Calculated properties

| crystal | space group | system | functional | remark | result | observed |
|---|---|---|---|---|---|---|
| ScHf3Zr2 | P-62m | - | PBEsol | - | basal-plane ρλ 18.31 10⁻¹⁶ Ω m²; ρ0 × λ (∥ c) 21.26 10⁻¹⁶ Ω m²; Voigt-Reuss-Hill Poisson ratio ν_VRH 0.268; speed of sound (longitudinal, polycrystalline) 4.238 km/s; vt (polycrystal) 2.388 km/s; elastic Debye temperature θD 282.2 K | - |
| tetragonal Al3NP2 | P-4m2 | - | HSE06 | - | calculated minimum direct band gap 1.179 eV | - |
| tetragonal Li2TlAsS4 | I-42m | - | HSE06 | - | volume per atom 22.9 A^3/atom | - |
| BaRu2AsP | I4mm | - | PET-OMAD-S (machine-learned potential) | - | stiffness matrix element C44 37.38 GPa; Voigt-Reuss-Hill Poisson ratio ν_VRH 0.267; speed of sound (longitudinal, polycrystalline) 4.443 km/s; vt (polycrystal) 2.503 km/s; elastic Debye temperature θD 305.4 K | - |
| monoclinic Si4Se5SO2 | C2 | - | r2SCAN+D3(BJ) | doubtful: it includes the strain energy of another functional's geometry | heat of formation -1.06 eV per atom | - |
| trigonal MgCd2S3 (magnesium cadmium sulfide) | P3m1 | (0001)-plane biaxial strain: -2% | MACE-MPA-0 (machine-learned potential) | - | total energy per atom referenced to zero strain 5.735 meV per atom; mean in-plane stress (negative in compression) -1.850 GPa | - |
| Ru2Ag | P-6m2 | - | PBEsol+SOC | - | net magnetization 0.11 μB per atom | - |
| Ni3GaSi2 | P6/mmm | - | LDA | - | volume per atom 12.5 A^3/atom | - |
| monoclinic intermetallic ZrV2Mo3 | P2/m | - | optB88-vdW | - | calculated Eg 0.00 eV | - |
| 3R-MoSe2 | R3m | +1% uniaxial strain along [1-100] | GFN1-xTB (tight binding) | without LO-TO splitting | maximum zone-center phonon frequency (no LO-TO splitting) 289 1/cm | MoSe2 (monolayer, P63/mmc): highest zone-centre phonon = 355.1 cm⁻¹ (monolayer, 4 K, near-resonant Raman) |
| trigonal intermetallic Ag5Cu | P-3m1 | - | optPBE-vdW | - | volume per atom 17.1 A^3/atom | - |
| rhombohedral Mn2InSbO6 | R3 | - | PBEsol | not the ground state | volume per atom 11.8 A^3/atom | - |
| trigonal MgCd2O3 (magnesium cadmium oxide) | P3m1 | - | PBEsol | without LO-TO splitting | maximum zone-center phonon frequency (no LO-TO splitting) 572 1/cm | - |
| VIr7 | Fm-3m | - | PBEsol | - | volume per atom 13.9 A^3/atom | - |
| cubic NiZrF6 (nickel zirconium fluoride) | Fm-3m | (001)-plane biaxial strain: +1.5% | r2SCAN | - | highest spin moment of any atom 1.786 μ_B; total energy per atom referenced to zero strain 5.144 meV per atom; mean in-plane stress (negative in compression) 3.284 GPa | - |
| monoclinic intermetallic Sr3Ca3Ag4Zn2 | C2/m | - | HSE12 | - | volume per atom 28.6 A^3/atom | - |